According to r2SCAN, ZrPt$_3$B (Pm-3m, no. 221) has a volume of 15.4 Å^3/atom.
According to PET-MAD-S 1.6+D3(BJ) (machine-learned potential), Hf3ZrO8 (P-4m2) (-2.25% biaxial strain in the (100) plane) has a strain-induced change in total energy of 11.72 meV atom⁻¹ and an average in-plane stress (σ$_{xx}$ + σ$_{yy}$)/2 (tensile > 0) of -7.933 GPa.
At the r²SCAN+SOC level, PtTe2 (P-3m1) (+0.75% shear strain between [1-100] and [11-20]) shows a DOS within ~0.2 eV of E$_F$ of 0.388 states/eV per atom, a Fermi velocity averaged over the Fermi surface of 4.847 10⁵ m/s, a strain-induced change in total energy of 0.223 meV atom⁻¹ and a stress in shear of 0.365 GPa.
Measurements on unstrained ZrN (Fm-3m) find a volume of 11.99 Å³/atom (diffraction). According to MACE-MPA-0 (machine-learned potential), rock-salt ZrN (-0.8% isotropic strain within the (111) plane) has a volume of 12.1 Å^3/atom.
At the MACE-MPA-0 (machine-learned potential) level, Zr2Ti2CoIrSi4 (C222) shows a volume of 15.4 Å^3/atom.
According to PET-OMat-S (machine-learned potential), ordered SrHgP$_{0.5}$As$_{0.5}$ (P-6m2, no. 187) has a C11 of 42.39 GPa, a C12 of 67.07 GPa, a C13 of 24.19 GPa, a C33 of 47.38 GPa and a C44 of 15.73 GPa.
At the optB88-vdW level, La2NiIr (Cm) shows a volume of 26.8 Å^3/atom.
At the RPA@r²SCAN level, ZrPdAgSn (F-43m, no. 216) shows an enthalpy of formation of -0.46 eV atom⁻¹.
According to PBEsol, Mo$_2$C (R-3m, no. 166) has a volume of 12.1 Å^3/atom.
At the BEEF-vdW level, Nb$_2$MoZn (P4/mmm, no. 123) (uniaxial strain ε = -0.75% along [110]) (remark: without LO-TO splitting) shows a highest Γ-point phonon frequency of 246 cm^-1.
According to PET-OMat-S+D3(BJ) (machine-learned potential), NaSnAs (P3m1, no. 156) has a volume of 26.5 Å^3/atom.
According to PET-MAD-S 1.6 (machine-learned potential), RaSrSTe (R3m, no. 160) (uniaxial strain ε = +2% along [0001]) has a strain-induced change in total energy of 1.332 meV atom⁻¹ and a longitudinal stress in uniaxial tension (+) or compression (−) of 0.602 GPa.